Computed values

Compound & Space group & Functional & Magnetic moment per atom [μB/atom] & measured \\
\hline
Ca2FeMoO6 & P21/c & r²SCAN & 0.4 & saturation moment per atom = 0.37 μB (monoclinic double perovskite, ceramic, SQUID magnetometry) \\
K2P & R-3m & r²SCAN+rVV10 & 0.0 & - \\